Crystal, Symmetry, Theory, Volume [A^3/atom], measured
SrZnGaSi₅As₂, P-3m1, r2SCAN, 21.7, -
VO, P6₃/mmc, r2SCAN, 9.7, VO (Fm-3m): volume 8.57 Å³/atom (diffraction)
Bi6PoO12, R-3, r2SCAN, 16.1, -
CdHfN2, R-3m, r2SCAN+rVV10, 12.6, -